Crystal	Symmetry	Functional	Remark	Result	experiment
cubic Ta$_{6}$PtAl	Pm$\bar{3}$	PET-OMat-S (machine-learned potential)	-	shear modulus (Hill average) 74.12 GPa; Young's modulus (Hill average) 196.1 GPa; elastic constant C11 347.0 GPa; elastic constant C12 102.8 GPa; elastic constant C44 52.43 GPa	-
tetragonal LiAgClBr	P4/mmm	MACE-MPA-0 (machine-learned potential)	-	shear modulus (Hill average) 10.13 GPa; Young's modulus (Hill average) 27.46 GPa; elastic constant C11 44.78 GPa; elastic constant C12 23.20 GPa; elastic constant C13 25.45 GPa; elastic constant C33 46.87 GPa	-
rhombohedral copper chromium disulfide	R$\bar{3}$m	PET-OMat-S (machine-learned potential)	-	shear modulus (Hill average) 22.21 GPa; Young's modulus (Hill average) 60.75 GPa; elastic constant C11 99.51 GPa; elastic constant C12 35.65 GPa; elastic constant C13 58.82 GPa; elastic constant C33 263.6 GPa	-
hexagonal Nb$_{2}$BAs	P6$_{3}$/mmc	MACE-MPA-0 (machine-learned potential)	-	shear modulus (Hill average) 106.6 GPa; Young's modulus (Hill average) 272.2 GPa; elastic constant C11 315.3 GPa; elastic constant C12 103.3 GPa; elastic constant C13 171.1 GPa; elastic constant C33 318.8 GPa	-
cubic CrIn$_{2}$O$_{4}$	Fd$\bar{3}$m	MACE-MPA-0 (machine-learned potential)	not the ground state	shear modulus (Hill average) 33.58 GPa; Young's modulus (Hill average) 91.57 GPa	-
orthorhombic Al$_{6}$P$_{5}$As	Pmm2	PET-OMat-S (machine-learned potential)	-	shear modulus (Hill average) 45.82 GPa; Young's modulus (Hill average) 115.4 GPa	-
Zn2CdHgS4	P-42m	Stillinger-Weber (force field)	-	shear modulus (Hill average) 27.60 GPa; Young's modulus (Hill average) 73.83 GPa; elastic constant C11 110.4 GPa; elastic constant C12 67.54 GPa; elastic constant C13 56.46 GPa; elastic constant C33 101.9 GPa	-
HgZnSe2	P3m1	PBEsol	-	shear modulus (Hill average) 18.73 GPa; Young's modulus (Hill average) 50.52 GPa; elastic constant C11 77.03 GPa; elastic constant C12 44.00 GPa; elastic constant C13 38.94 GPa; elastic constant C33 106.4 GPa	-
tetragonal Sr$_{2}$TaSnO$_{6}$	P4/mmm	MACE-MPA-0 (machine-learned potential)	-	shear modulus (Hill average) 68.98 GPa; Young's modulus (Hill average) 165.9 GPa; elastic constant C11 235.4 GPa; elastic constant C12 40.14 GPa; elastic constant C13 28.48 GPa; elastic constant C33 179.9 GPa	-
hexagonal Ru$_{7}$Si$_{4}$	P$\bar{6}$m2	MACE-MPA-0 (machine-learned potential)	-	shear modulus (Hill average) 50.62 GPa; Young's modulus (Hill average) 142.3 GPa; elastic constant C11 358.4 GPa; elastic constant C12 279.7 GPa; elastic constant C13 192.3 GPa; elastic constant C33 283.3 GPa	-
GeBi2STe3	R3m	LDA	-	shear modulus (Hill average) 27.36 GPa; Young's modulus (Hill average) 68.15 GPa; elastic constant C11 88.66 GPa; elastic constant C12 25.39 GPa; elastic constant C13 30.37 GPa; elastic constant C33 58.07 GPa	-
rhombohedral Mg$_{3}$Zn$_{2}$O$_{5}$	R$\bar{3}$m	rigid-ion Morse (force field)	-	shear modulus (Hill average) 105.4 GPa; Young's modulus (Hill average) 263.9 GPa; elastic constant C11 320.5 GPa; elastic constant C12 107.7 GPa; elastic constant C13 101.9 GPa; elastic constant C33 326.5 GPa	-
greenockite (cadmium sulfide)	-	PBEsol	-	shear modulus (Hill average) 17.49 GPa; Young's modulus (Hill average) 47.98 GPa; elastic constant C11 86.93 GPa; elastic constant C12 53.30 GPa; elastic constant C13 45.84 GPa	shear modulus = 15 GPa, Young's modulus = 42 GPa (hexagonal, 293 K, polycrystal average from single-crystal data), C11 = 84.31 GPa (hexagonal, single crystal, 298 K), C12 = 58.1 GPa (hexagonal, single crystal), C13 = 46.3 GPa (wurtzite)
body-centered cubic ruthenium	-	SevenNet-l3i5 (machine-learned potential)	doubtful: the cell is unstable against strain in DFT	shear modulus (Hill average) 43.46 GPa; Young's modulus (Hill average) 123.8 GPa; elastic constant C11 276.0 GPa; elastic constant C12 273.7 GPa; elastic constant C44 139.2 GPa	Ru (P63/mmc): shear modulus = 191.1 GPa (single crystal, Hill average of measured single-crystal constants); Ru (hcp, P63/mmc): Young's modulus = 413.8 GPa
rhombohedral Pb$_{2}$HfZrO$_{6}$	R3m	SevenNet-l3i5+D3(BJ) (machine-learned potential)	-	shear modulus (Hill average) 56.61 GPa; Young's modulus (Hill average) 148.2 GPa; elastic constant C11 228.5 GPa; elastic constant C12 95.17 GPa; elastic constant C13 83.98 GPa; elastic constant C33 186.8 GPa	-
cubic Na$_{3}$LiCl$_{4}$	P$\bar{4}$3m	PBE	-	shear modulus (Hill average) 4.11 GPa; Young's modulus (Hill average) 11.47 GPa; elastic constant C11 21.21 GPa; elastic constant C12 17.13 GPa; elastic constant C44 6.53 GPa	-